At the r2SCAN+SOC level, trigonal TaWNb2C4 (P3m1) shows a theoretical Eg of 0.0 eV. According to hybrid DFT (HSE06), NbO (Pm-3m) (at 2.5 GPa) has a theoretical Eg of 0.0 eV. Experimentally, NbO (Pm-3m) at ambient pressure has a band gap of 0 eV (a metal, no gap).